{"compound": "HfGeSiN₄", "space_group": "P2₁/m", "method": "HSE06@PBE", "calculated band gap Eg [eV]": 3.42}
{"compound": "Y₂Re₄SiGeC₂", "space_group": "Amm2", "method": "PBEsol", "calculated band gap Eg [eV]": 0.00}
{"compound": "wurtzite cadmium(II) sulfide(101̄0)", "space_group": "P6₃mc", "system": "film thickness 14.6 Å", "measured": "bulk CdS (P63mc): band gap 2.4 eV (295 K)", "method": "HSE06@PBE", "calculated band gap Eg [eV]": 2.20}
{"compound": "orthorhombic calcium dichloride", "space_group": "Pnnm", "measured": "band gap 10.5 eV (single crystal, XPS and quantum yield)", "method": "LAK", "calculated band gap Eg [eV]": 6.14}
{"compound": "SnSSe", "space_group": "Imma", "system": "(110) surface, 10.6 Å film", "measured": "SnSSe (alloy, P-3m1): band gap 1.59 eV (nanostructure, diffuse reflectance)", "method": "HSE06@PBE", "calculated band gap Eg [eV]": 1.36}
{"compound": "AlIn₅P₅As", "space_group": "P1", "method": "HSE06@PBE", "calculated band gap Eg [eV]": 1.34}
{"compound": "In₂BrI(010)", "space_group": "Amm2", "system": "film thickness 9.3 Å", "method": "WC", "calculated band gap Eg [eV]": 1.35}
{"compound": "Mg2Cl3Br", "space_group": "P-6m2", "system": "(11-20) surface, 4.3 Å film", "method": "LDA", "calculated band gap Eg [eV]": 3.30}
{"compound": "Ga₃AlN₄(010)", "space_group": "Cm", "system": "film thickness 7.9 Å", "measured": "Al0.25Ga0.75N (alloy): optical gap 4.2 eV (film, nanostructure, 10 K, approximate absorption edge, waveguide layer in GaN quantum dot heterostructure, photoluminescence excitation)", "method": "HSE06@PBE", "calculated band gap Eg [eV]": 3.22}
{"compound": "MgFeF₄(010)", "space_group": "Cmmm", "system": "film thickness 6.8 Å", "method": "PBEsol", "calculated band gap Eg [eV]": 0.00}
{"compound": "PbSe", "system": "(110) film, about 9 Å thick, with Ge for the outermost Pb", "method": "PBEsol", "calculated band gap Eg [eV]": 0.58}
{"compound": "Zn₄SSeTe₂", "space_group": "Pm", "method": "RPBE", "calculated band gap Eg [eV]": 1.26}
{"compound": "alpha-SnS", "space_group": "Pnma", "system": "(010) surface, 8.1 Å film", "measured": "bulk SnS (orthorhombic layered, Pnma): band gap 1.15 eV (80 K, optical absorption)", "method": "PBEsol", "calculated band gap Eg [eV]": 1.10}
{"compound": "ZrGe2SiO8", "space_group": "Cmmm", "method": "HSE06@PBE", "calculated band gap Eg [eV]": 4.09}
{"compound": "indium metal(001)", "space_group": "I4/mmm", "system": "film thickness 13.6 Å", "measured": "bulk In (I4/mmm): band gap 0 eV (a metal, no gap)", "method": "WC", "calculated band gap Eg [eV]": 0.00}
{"compound": "W₃S₄Se₂", "space_group": "Cm", "system": "two-dimensional crystal, N = 2 layers", "method": "HSE06@PBE", "calculated band gap Eg [eV]": 1.73}
{"compound": "ZnSnSb2", "space_group": "I-42d", "system": "(110) surface, 9.0 Å film", "measured": "bulk ZnSnSb2 (chalcopyrite, I-42d): band gap 0.4 eV", "method": "r2SCAN", "calculated band gap Eg [eV]": 0.25}
{"compound": "CaHfPt₂(010)", "space_group": "Amm2", "system": "film thickness 5.1 Å", "method": "LDA", "calculated band gap Eg [eV]": 0.00}
{"compound": "Cd₂SSe(112̄0)", "space_group": "P3m1", "system": "film thickness 8.6 Å", "method": "PBE+D3(BJ)", "calculated band gap Eg [eV]": 1.87}
{"compound": "α-cristobalite germanium oxide(001)", "space_group": "P4₁2₁2", "system": "film thickness 10.8 Å", "measured": "bulk GeO2 (rutile, P42/mnm): band gap 4.68 eV", "method": "PBEsol", "calculated band gap Eg [eV]": 2.14}
{"compound": "MgZnPI", "space_group": "P3m1", "system": "(11-20) surface, 8.5 Å film", "method": "optB88-vdW", "calculated band gap Eg [eV]": 1.73}
{"compound": "Cd₂MgZn₃O₆", "space_group": "P1", "method": "mBJ", "calculated band gap Eg [eV]": 2.25}
{"compound": "PtSTe(112̄0)", "space_group": "P3m1", "system": "film thickness 3.8 Å", "method": "PBEsol", "calculated band gap Eg [eV]": 0.62}
{"compound": "RuNiSi₂(100)", "space_group": "P2₁", "system": "film thickness 9.1 Å", "method": "PBEsol", "calculated band gap Eg [eV]": 0.00}